Zr2SnPtSe4Te4 (space group Cm) | rev-vdW-DF2 | calculated band gap: 0.00 eV
half-Heusler TiPtGe (space group No. 216), +0.8% (001) biaxial strain | RS-DDH | calculated band gap: 1.20 eV
monoclinic Sn6Si5Ge (space group No. 8) | DFT (PBEsol) (remark: doubtful: it relaxed to a cell whose proportions differ from the given one's by over 8%) | calculated band gap: 0.26 eV
SrLaNS (space group R3m), on the lattice of CaLaNS | hybrid DFT (HSE06) | calculated band gap: 2.47 eV
ScNaTe2 (space group P-421m) | MS-B86bl | calculated band gap: 0.93 eV; vs expt.: ScNaTe2 (R-3m): band gap = 1.2 eV (powder, optical absorption)
tetragonal CaRhNiGa2 (space group No. 119) | DFT (r2SCAN) | calculated band gap: 0.00 eV
α-nickel(II) sulfide (space group No. 194) | HSEsol | calculated band gap: 0.00 eV; vs expt.: band gap = 0.15 eV (hexagonal NiAs-type, low-temperature phase, single crystal, optical reflectivity)
In2GeBr2I2 (space group C2/m), on the lattice of In2SnBr2I2 | DFT (LDA) | calculated band gap: 1.22 eV
trigonal ordered In0.5Al0.5P (space group No. 156), -2.25% strain along the [0001] axis, no transverse cell relaxation | WC | calculated band gap: 1.44 eV; vs expt.: In0.5Al0.5P (alloy, F-43m): smallest direct gap = 2.69 eV (film, 5 K)
chalcopyrite Ga0.5Al0.5N, -0.75% (001) biaxial strain | hybrid DFT (HSE06) | calculated band gap: 4.35 eV
tetragonal CsCa4P2As (space group No. 123) | MGGAC | calculated band gap: 1.33 eV
rhombohedral CdAlAsSe (space group No. 160), -1% (0001) biaxial strain | hybrid DFT (HSE06) | calculated band gap: 1.97 eV
tetragonal ZnVGe (space group No. 129) | hybrid DFT (HSE06) | calculated band gap: 0.00 eV
rhombohedral CaSc2ZrO6 (space group No. 146), shear strain of +3.6% between the [11-20] and [0001] directions | HLE17 | calculated band gap: 4.56 eV
tetragonal Sc2HfAlN (space group No. 123), fixed Sc2TiAlN cell | LDA+SOC | calculated band gap: 0.00 eV
Ru2Al3 (space group I4/mmm), +1.12% shear strain between [100] and [001] | DFT (r2SCAN) | calculated band gap: 0.00 eV